First-principles data

Cl6MgTlY [P312] by HSE06 → Debye temperature from elastic constants 158.9 K
CaOSrTe [P63mc] by vdW-DF2 → Debye temperature from elastic constants 230.4 K
orthorhombic CoSe2 [Pnnm] by PBEsol → Debye temperature from elastic constants 381.7 K [experiment: CoSe2 (Pa-3): Debye temperature 345 K (calorimetric, low-temperature specific heat)]
GeMoO2 [C2/m] by r2SCAN+rVV10 → Debye temperature from elastic constants 490.4 K
CoH6Lu [R-3m] by LDA → Debye temperature from elastic constants 509.5 K
CuHf2Zr [P4/mmm] by PBEsol → Debye temperature from elastic constants 267.7 K
SeSr4Te3 [Cmmm] by CAM-B3LYP → Debye temperature from elastic constants 227.1 K
GaPdPt2 [P4/mmm] by HSE06 → Debye temperature from elastic constants 261.5 K
Al5As6In [R3] by PBEsol → Debye temperature from elastic constants 341.7 K
baddeleyite-type NNbO by PBEsol → Debye temperature from elastic constants 665.7 K
AgCs2I [P4/mmm] by PBEsol → Debye temperature from elastic constants 115.5 K
C4V3W [Pmm2] by PBEsol → Debye temperature from elastic constants 704.4 K
Al2AsBi3In2 [Pmm2] by LDA → Debye temperature from elastic constants 199.2 K
AuPSr [P-6m2] by AM05 → Debye temperature from elastic constants 265.9 K
AgCl6Na2Sc [R-3] by MACE-MPA-0 (machine-learned potential) → Debye temperature from elastic constants 206.0 K
ClCsLiO2 [Cm] by HSE06 → Debye temperature from elastic constants 157.0 K